First-principles data

TiVC2 [R-3m], (10-10) surface, 4.3 Å film / PBE / vacuum work function 4.26 eV
orthorhombic CoNi3Si8 [Pmmm], neutral Ni monovacancy (V_Ni) (site 1 of 2), calculated in a cell of 24 atoms / PW91 / electronic DOS in a window of about ±0.4 eV centered on the Fermi energy 0.287 states/eV per atom
orthorhombic GaInSb2 [Pmn2_1] / PBEsol / volume 31.5 Å³/atom
orthorhombic CoIP [Pca2_1], nanosheet, 2 monolayers / LDA / electronic DOS in a window of about ±0.2 eV centered on the Fermi energy 0.605 states/eV per atom
bcc W, (110) facet, 11.2 Å thin film / rev-vdW-DF2 / electronic DOS in a window of about ±0.2 eV centered on the Fermi energy 0.675 states/eV per atom
hexagonal InS [P6_3/mmc], nanosheet, 2 monolayers / PBEsol+D3(BJ) / IP 6.03 eV
trigonal C5Si3V2 [P3m1], neutral C-on-Si antisite (C_Si) (site 2 of 3), 40-atom supercell, elemental reference states / LDA (remark: doubtful: it includes the strain energy of another functional's geometry) / formation enthalpy 4.23 eV
orthorhombic GeO8Si3 [Cmmm], neutral Li interstitial (Li_i), 24-atom supercell, elemental reference states / AM05 (remark: doubtful: it includes the strain energy of another functional's geometry) / formation enthalpy 2.27 eV
tetragonal Ga2S2Te [I4_1md], (100) facet, 14.5 Å thin film / PBE+D3(BJ) / CBM depth below vacuum 3.42 eV
trigonal Ga3InS3Se [P3m1] / PBE+D3(BJ) / lattice constant a 3.709 Å / cell length c 15.87 Å / density 4.384 g/cm^3 / mean nearest-neighbor separation 2.432 Å / average distance d_avg from In to the 4 nearest atoms 2.525 Å
Ga4AlAs4Sb [Cm] / PBEsol / volume 23.8 Å³/atom
orthorhombic O2Si [Pna2_1], neutral O interstitial (O_i), 24-site supercell, μ_O at the O-rich limit / PBE / formation enthalpy 1.89 eV
Y3In2N5 [R-3m], (11-20) surface, 6.9 Å film / PBE / surface energy 1.73 J m⁻²
hcp Pd [P6_3/mmc], (0001) facet, 4.6 Å thin film / MEAM (force field) / surface energy 1.38 J m⁻² [experiment: Pd (fcc, Fm-3m): mean surface energy 2.1 J/m²]
γ-GaSe [R3m] / HSE06+D4 / theoretical Eg^dir 1.542 eV [experiment: band gap 2.0 eV]
monoclinic AlGa3In2Sb6 [Cm] / MACE-MPA-0+D3(BJ) (machine-learned potential) / incompressibility 52 GPa